Task: estimate the PBEsol result for trigonal zinc germanium dinitride (P3m1).
Answer: minimum optical phonon frequency ω_min at the Γ point (imaginary modes negative) 115.2 cm^-1

Q: What does PBE0@PBE give for monoclinic ordered ZrSe1.5S0.5 (Cm)?
A: The calculated band gap is 1.52 eV.

Q: What does PBE give for Al3Nb3N8 (R-3m)?
A: The volume per atom is 11.0 A^3/atom.

Q: What does rev-vdW-DF2 give for hexagonal ordered W0.5Mo0.5SeTe (P-6m2)?
A: The volume per atom is 22.9 A^3/atom.

Task: estimate the SCAN result for rhombohedral Pb2CGe (R3m) ([0001], [1-100] shear strain component = +5.4%).
Answer: Fermi-level density of states 0.236 states/eV per atom

Q: What does PBE+D3(BJ) give for A-lanthanum sesquioxide (-2% uniaxial deformation along [0001])?
A: The calculated band gap is 3.80 eV.
Experiment gives unstrained La2O3 (hexagonal, P-3m1) a band gap of 5.8 eV.

Q: What does SevenNet-l3i5 (machine-learned potential) give for monoclinic GaScSi2O7 (C2)?
A: The volume per atom is 11.2 A^3/atom.

Task: estimate the PBE result for monoclinic NiRu2 (C2/m) ((001) plane strained biaxially by -1.5%).
Answer: electronic density of states near the Fermi level (within about 0.2 eV) 1.151 states/eV per atom

Q: What does rSCAN give for ZnCo3C (Pm-3m) (no spin) (remark: doubtful: it includes the strain energy of another functional's geometry)?
A: The E − E(FM start) is 25.34 meV per Co atom.

Q: What does rVV10 give for hexagonal Al2B2N3As (P-6m2) (remark: without LO-TO splitting)?
A: The highest phonon wavenumber at q = 0 (without LO–TO splitting) is 892 cm^-1.

Q: What does CHGNet 0.3.0 (machine-learned potential) give for WRuO4 (Pmmm) (remark: doubtful: it relaxed to a cell whose proportions differ from the given one's by over 8%)?
A: The minimum optical phonon frequency ω_min at the Γ point (imaginary modes negative) is 41.72 cm^-1.

Q: What does PBE give for GaInO3 (C2/m) (at 8 GPa)?
A: The volume per atom is 11.5 A^3/atom.
When GaInO3 (P63/mmc) at ambient pressure is measured, the volume is 11.42 Å³/atom (diffraction).

Q: What does r²SCAN give for trigonal Ti2Te3 (P-31c)?
A: The electronic density of states near the Fermi level (within about 0.4 eV) is 0.736 states/eV per atom.

Task: estimate the PBE+D3(BJ) result for trigonal ordered AlTe0.25Se0.25S0.5 (P3m1).
Answer: minimum optical phonon frequency ω_min at the Γ point (imaginary modes negative) 24.17 cm^-1

Task: estimate the LDA result for trigonal SnZrSSe3 (P3m1) ((0001) plane strained biaxially by +2%).
Answer: volume per atom 24.4 A^3/atom

Q: What does r²SCAN give for cubic caesium lead chloride (Pm-3m)?
A: The density is 4.059 g/cm³, the mean nearest-neighbor separation is 3.072 Å, the unit-cell edge length a is 5.674 Å and the avg. NN distance at the Cl site (2 neighbors) is 2.837 Å.
In experiments on it, the density is 4.168 g/cm³ (cubic perovskite, 323 K, X-ray) and a = 5.605 Å (cubic).